First-principles data

Crystal & Space group & System & Method & Remark & Result & lab value \\
\hline
zinc telluride (ZnTe) & R$\bar{3}$m, no. 166 & - & r²SCAN+D4 & - & calculated E$_{g}$^dir 1.248 eV & ZnTe (F-43m): band gap = 2.39 eV (2 K) \\
Al$_{5}$N$_{2}$As$_{3}$ & R3m, no. 160 & - & SevenNet-0 (machine-learned potential) & - & formation energy -0.48 eV/atom & - \\
Mg$_{2}$Bi$_{2}$S$_{4}$IBr & Cm, no. 8 & - & GGA-PBEsol & - & shear sound speed (polycrystalline) 2.142 km/s; Debye temperature Θ$_{D}$ from the average sound velocity 245.3 K & - \\
RuAl$_{2}$ & I4/mmm, no. 139 & - & AM05+SOC & - & calculated band-gap energy 0.00 eV & RuAl2 (Fddd): band gap = 0.3 eV (polycrystal, 95% dense, Arrhenius fit of resistivity above 500 K) \\
Ta$_{2}$HfSi$_{2}$C$_{5}$ & P3m1, no. 156 & - & r2SCAN meta-GGA & without LO-TO splitting & top zone-centre optical mode 770 1/cm & - \\
orthorhombic LaGaO3 & Pnma & +0.75% biaxial strain in the (001) plane & MS-PBEl & - & calculated band-gap energy 3.95 eV & unstrained LaGaO3 (orthorhombic perovskite, Pnma): band gap = 4.4 eV \\
Pb$_{2}$Zn$_{4}$S$_{5}$Se & R3m, no. 160 & with the lattice vectors of Hg$_{2}$Zn$_{4}$S$_{5}$Se & HSE06 hybrid DFT & - & calculated E$_{g}$^dir 1.556 eV & - \\
LaIrAl$_{6}$ & P4/mmm, no. 123 & - & HSE06 hybrid DFT & doubtful: it includes the strain energy of another functional's geometry & formation energy -0.66 eV/atom & - \\
AgCNS & R3m & +1.5% uniaxial strain along [1-100], other dimensions held & r²SCAN+SOC & - & strain energy 0.414 meV per atom; σ$_{uniaxial}$ (tensile > 0) 0.388 GPa & - \\
CuAu-ordered copper indium telluride & - & - & r2SCAN meta-GGA & without LO-TO splitting & top zone-centre optical mode 178 1/cm & - \\
GaAl3P3Sb & Cm & at 4 GPa & HSE06 hybrid DFT & - & maximum distance from Ga to its first-shell neighbors 2.405 Å; volume change -4.607 % & - \\
Ba$_{4}$H$_{4}$At$_{3}$Cl & I4mm, no. 107 & - & r2SCAN meta-GGA & - & softest optical mode frequency at q = 0 (negative if unstable) 44.83 1/cm; mean electronic dielectric constant ε$_{∞}$ 4.158; orientationally averaged refractive index in the long-wavelength limit 2.039; birefringence Δn (n$_{e}$ − n$_{o}$) -0.008 & - \\
InGa3N4 & P-4m2 & +0.75% uniaxial strain along [100] & SCAN0 & - & calculated E$_{g}$^dir 2.890 eV & InGa3N4 (alloy, P63mc): band gap = 2.55 eV (film, 105 nm, 295 K, optical transmission) \\
tin sesquioxide (Sn$_{2}$O$_{3}$) & R$\bar{3}$, no. 148 & - & HSE06+BSE & - & refractive index n at 589 nm with electron-hole interaction 2.413 & - \\
wolframite-type nickel molybdate & - & - & SCAN+rVV10 & not the ground state & net magnetic moment μ 0.33 μ_B/atom & - \\
Ti$_{4}$ZrS$_{5}$Se$_{5}$ & P3m1, no. 156 & - & r²SCAN+rVV10 & without LO-TO splitting & top zone-centre optical mode 365 1/cm & - \\